Simulation summary

Ga2AlAs3 [Pmm2]
functional: PET-OMAD-S (machine-learned potential)
volume: 22.8 Å³/atom

ε-Ag3Sn [Pmmn], (001) plane strained biaxially by +1%
functional: SCAN+rVV10
volume: 18.5 Å³/atom
experiment: unstrained Ag3Sn (Pmmn): volume = 18.49 Å³/atom (diffraction)